The (100) surface plane of Co20Ga3B6 (Fm-3m, cubic) was studied in r2SCAN, where its surface energy equals 2.43 J/m2.

La2Te (I4/mmm) was studied in r2SCAN+rVV10, where its bulk modulus equals 58 GPa.

YTa2N4 (Cmcm, orthorhombic) (pH: 7) was studied in a Pourbaix diagram (r2SCAN, with tabulated energies of ions and oxides), where its driving force to decompose in water at pH 7 and 1.23 V equals 3.39 eV per atom, its share of its atoms other than O and H that dissolve or leave as gas at pH 7 and 1.23 V equals 57 % and its volume of the solids with oxygen that it turns into at pH 7 and 1.23 V, over its own equals 1.4.

Within r2SCAN+rVV10, the (331) surface plane of D03 TaW3 is found to have a surface energy of 4.03 J/m2.

Na2Zn2Se3 (C2/c) was studied in r2SCAN+rVV10, where its density equals 4.31 g/cm³, its energy above competing phases equals 9 meV/atom and its cohesive energy equals 2.98 eV/atom.

Within r2SCAN, the (114) surface plane of Ce2NiGa10 (I4/mmm, tetragonal) is found to have a surface energy of 0.91 J/m2.

Within r2SCAN+rVV10, Rb2Cu2ZrTe4 (C222) is found to have a shear modulus of 16 GPa and a Young's modulus of 41 GPa.

The (010) surface plane of NaLa(CO3)2 (Pmc21, orthorhombic) was studied in r2SCAN, where its surface energy equals 0.77 J/m2.